Computed values

crystal, space group, method, volume per atom [Å3/atom], experiment
K2VP2S7, C2/m, r2SCAN+rVV10, 24, -
Lu₃Ir₂Hg, "P4/mmm, tetragonal", r²SCAN, 20, -
W₂Ni₃Ir₄, "C2/m, monoclinic", r²SCAN, 13, -
La2Pt6ZnP, Pmmn, r²SCAN, 20, -
Cs₂CdZnCl₆, "Fm-3m, cubic", r2SCAN+rVV10, 26, -
Sc3CuAu2In3, P-62m, r²SCAN, 20, -
ZrPS, Immm, r²SCAN, 18, -
Hg₂Ta₂O₇, "Fd-3m, cubic", r²SCAN, 13, -
Cu2MnAl Heusler alloy, Fm-3m, r²SCAN, 13, volume = 13.17 Å³/atom (diffraction)
Nd₂PdGa₁₂, "P4/nbm, tetragonal", r²SCAN, 19, -
V₂AuC, "R-3m, rhombohedral", r²SCAN, 12, -
BaPdGaGe2, I-4m2, r²SCAN, 22, -